First-principles data

RuCo5Ni [Cm, No. 8]; SevenNet-l3i5 (machine-learned potential); shear modulus (VRH average): 88.59 GPa; VRH Young's modulus: 232.6 GPa
HfSnS4 [I-4], Ga substituting for Sn, 1 in 5; PBE; cell spin magnetic moment: 1 μB; largest on-site spin moment: 0.079 μB
InGaAsSb (11-20) [R3m, No. 160], 8.6 Å slab; PBE (remark: doubtful: it includes the strain energy of another functional's geometry); surface energy γ: 0.26 J/m^2
NbAlMo (11-20) [P3m1, No. 156], 11.3 Å slab; revPBE; WF: 4.01 eV
BiSbSeTe2 [P2/m, No. 10], isolated sheet, 2 ML; PBE+D3; CBM depth below vacuum: 4.51 eV
caesium hydrogen sulfate [P2_1/c, No. 14], substitutional P impurity at the O site (site 3 of 4), site fraction 1/16; PBE; energy of substitution: 4.92 eV
zirconium diselenide [P2_1/c, No. 14], substitutional As impurity at the Se site (4-fold site), site fraction 1/16; PBEsol; energy of substitution: 1.67 eV
BaCuP [P63/mmc], (11-20) surface, 4.1 Å film; LDA; surface energy γ: 0.82 J/m^2
Ba3SrH6N2Se12 [P-6, No. 174]; r2SCAN; average volume per atom: 24.0 Å^3/atom
Al2PAs [Cm, No. 8]; PBEsol0; computed widest gap in the density of states around E_F: 2.678 eV; computed energy gap between occupied and unoccupied states: 2.678 eV
CoNiSi2 (010) [Pmc2_1, No. 26], 17.5 Å slab; r2SCAN; density of states within about 0.2 eV of the Fermi energy: 0.388 states/eV per atom
RhSn [P2_13, No. 198]; PBEsol; formation energy: -0.51 eV/atom
NiCo2Si6 (11-20) [P-3m1, No. 164], 5.6 Å slab; BLYP; density of states within about 0.2 eV of the Fermi energy: 0.528 states/eV per atom
cubic aluminum arsenide (110), 4.1 Å slab; PBE+D3(BJ); surface energy γ: 0.80 J/m^2
zirconium orthosilicate (110) [F-43m, No. 216], 8.8 Å slab; HSE06@PBE; CBM depth below vacuum: 4.30 eV
Mg2ZnO3 [P-3m1, No. 164], substitutional F impurity at the O site (next to 3 Mg and 3 Zn), in-plane biaxial strain of +3%, (0001) orientation (pseudocubic {111}), 1-in-12 substitution; SevenNet-0 (machine-learned potential); energy of substitution: 1.08 eV
1T-tantalum(IV) sulfide, isolated sheet, 3 ML; optB88-vdW; density of states within about 0.2 eV of the Fermi energy: 0.519 states/eV per atom
spinel MgIn2O4 [Fd-3m]; r2SCAN; average electron effective mass: 0.27 m0
La4N2S3 (100) [Pnnm, No. 58], 13.6 Å slab; HSE03 (remark: doubtful: the cells may differ in a second way, such as a distortion that only some of them made, so their differences needn't come from the stated change); computed minimum direct band gap: 1.305 eV
NbWTe2S2, isolated sheet; PW91 (remark: doubtful); density of states within about 0.4 eV of the Fermi energy: 0.517 states/eV per atom
Fe2GeSi [P2_1, No. 4]; SevenNet-0 (machine-learned potential); average volume per atom: 11.8 Å^3/atom
CoFe [Pm-3m], (110) surface, 3.9 Å film; revPBE (remark: doubtful: it includes the strain energy of another functional's geometry); surface energy γ: 2.72 J/m^2
Rh2O3(II)-type indium sesquioxide; r2SCAN; average volume per atom: 12.3 Å^3/atom; vs measured: In2O3 (R-3c): volume = 12.61 Å³/atom (diffraction)
Al2TeSe, neutral Te vacancy in a sheet, 36-atom supercell; LDA (remark: doubtful); IP: 5.47 eV
TiHfCN [R3m, No. 160]; PBEsol; cell parameter a: 3.126 Å; lattice parameter c: 15.24 Å; D_calc: 9.745 g/cm³; mean nearest-neighbour (NN) spacing: 2.186 Å; closest atom–atom distance: 2.159 Å
Ca3Al2Ge2 [Immm, No. 71], neutral Ge self-interstitial, 35-atom supercell; r2SCAN; density of states within about 0.4 eV of the Fermi energy: 0.266 states/eV per atom
InGa4Al2Sb7 [Cm, No. 8], neutral In on the Ga site (site 4 of 4), 42-atom cell, μ_i = μ_i(pure element); PBEsol (remark: doubtful); defect formation energy: 0.13 eV
Zn4SnGeSi2O12 [R3]; PBEsol; average volume per atom: 9.9 Å^3/atom
WMoSe3Te [P3m1, No. 156], neutral Se vacancy (site 2 of 3), 24-atom cell, μ_i = μ_i(pure element); PBE+D3(BJ); defect formation energy: 3.47 eV
TiSi6C7 [R3m, No. 160]; PBEsol; cell parameter a: 3.104 Å; lattice parameter c: 53.84 Å
TiSnS3Se [P3m1], V substituting for Sn, 1 in 4; PBE+D3(BJ); cell spin magnetic moment: 0.999 μB; largest on-site spin moment: 1.003 μB
YInSc4Al4N10 [P-1]; PBE; formation energy: -1.26 eV/atom